At the LDA level, SrHfN2 (P4/nmm) (at 20 GPa) shows a calculated smallest direct gap of 1.291 eV. Experiment gives unstrained HfSe2 (1T, P-3m1) a smallest direct gap of 2.02 eV (reflectivity). According to HSEsol, 1T-hafnium(IV) selenide (-1.5% biaxial strain in the (0001) plane) has a calculated smallest direct gap of 1.901 eV. According to r2SCAN+rVV10, Sr2ZrSnO6 (I4/m) (+0.75% biaxial strain in the (001) plane) has a calculated smallest direct gap of 4.689 eV. At the LDA level, orthorhombic SnSiO$_4$ (Cmmm) shows a calculated smallest direct gap of 1.611 eV. When ZrTiO4 (alloy, Pbcn) is measured, the band gap is 3.65 eV (diffuse reflectance at room temperature). According to LDA, orthorhombic ZrTiO$_4$ (Cmmm) has a calculated smallest direct gap of 2.204 eV. According to r²SCAN, orthorhombic dilithium chromate (Cmcm) has a calculated smallest direct gap of 2.543 eV. At the HSE06@PBE level, monoclinic Mo$_2$W$_2$Se$_7$Te (Pm) (+1.5% biaxial strain in the (100) plane, other dimensions held) shows a calculated smallest direct gap of 1.708 eV. According to HSE, orthorhombic Sn$_3$HfO$_8$ (Immm) has a calculated smallest direct gap of 3.154 eV.